intermetallic Ta<sub>7</sub>Pt<sub>6</sub> (space group R-3m, #166), -1.5% [11-20] uniaxial strain, lateral dimensions fixed / HSE06 / calculated band gap 0.00 eV
BiO<sub>9</sub>Pb<sub>2</sub>ScSn<sub>2</sub> (space group Cmmm, #65) / OFR2 (remark: doubtful) / m<sub>h</sub>* (harmonic average over directions) 1.492 m0
yttrium scandium gold silicide (YScAu<sub>2</sub>Si<sub>2</sub>) (space group P3m1, #156), under an applied pressure of 8 GPa / GGA-PBEsol / calculated band gap 0.00 eV
intermetallic YPd<sub>2</sub>Zn (space group R-3m, #166) / r²SCAN / volume per atom 18.6 Å³ per atom
intermetallic MnPt<sub>2</sub> (space group C2/m, #12) / PBEsol+DMFT / largest paramagnetic-state d-shell local moment at long times 3.929 Bohr magnetons / maximum short-time (τ = 0) d-shell moment 4.035 Bohr magnetons
Pb<sub>2</sub>STe (space group Fddd, #70), I41/amd site ordering / r2SCANh / calculated band gap 0.96 eV
Sn3Si3P8 (space group Pm) / PET-OMAD-S (machine-learned potential) / lowest zone-center optical phonon frequency (negative if imaginary) -157.2 1/cm
chromium chloride (CrCl<sub>3</sub>) (space group Pm-3m, #221) / GGA-PBEsol / magnetic moment per atom 0.75 μB/atom; vs experiment: CrCl3 (rhombohedral low-temperature phase, R-3): saturation moment per atom = 0.75 μB (in a saturating field, 2 K, magnetization)
CdLaPSe (space group R-3m, #166), keeping the LaCdPS lattice / GGA-PBEsol / second-order elastic constant C<sub>33</sub> 101.0 GPa / second-order elastic constant C<sub>44</sub> 32.41 GPa / Hill-averaged Poisson ratio 0.339 / v<sub>L</sub> (polycrystal) 4.218 km/s / transverse acoustic velocity v<sub>T</sub> in polycrystalline form 2.082 km/s / θ<sub>D</sub>^el 241.3 K
niobium iridium silicide (NbIrSi) (space group Imma, #74), keeping the NbNiSi lattice / GGA-PBEsol / N(E) within ~0.2 eV of E<sub>F</sub> 0.579 states/eV per atom
BaBiO<sub>6</sub>P (space group P312, #149) / LDA / ΔE<sub>f</sub> -2.11 eV atom⁻¹
C<sub>16</sub>H<sub>10</sub>HgN<sub>4</sub>O<sub>2</sub> (space group P-1, #2) / GLLB-SC / calculated smallest direct gap 3.003 eV
Pd3Ni3Ag2AuSn6 (space group R3), +2% biaxial strain in the (10-10) plane, other dimensions held / HSE06 / N(E) within ~0.4 eV of E<sub>F</sub> 0.283 states/eV per atom / energy relative to the unstrained structure 11.00 meV/atom / mean in-plane stress (negative in compression) 4.630 GPa
titanium tungsten chromium nitride (TiW<sub>2</sub>CrN<sub>4</sub>) (space group P3m1, #156), -3.6% (0001) biaxial strain, out-of-plane dimension fixed / r²SCAN / N(E) within ~0.4 eV of E<sub>F</sub> 0.452 states/eV per atom / energy relative to the unstrained structure 73.32 meV/atom / mean in-plane stress (negative in compression) -36.50 GPa
HfTiCl6 (space group Fm-3m) / SevenNet-l3i5 (machine-learned potential) / v<sub>L</sub> (polycrystal) 4.828 km/s / transverse acoustic velocity v<sub>T</sub> in polycrystalline form 2.601 km/s / θ<sub>D</sub>^el 277.7 K
B<sub>2</sub>Fe<sub>5</sub>Si (space group I4/mcm, #140), under an applied pressure of 9 GPa / GGA-PBEsol / volume per atom 9.1 Å³ per atom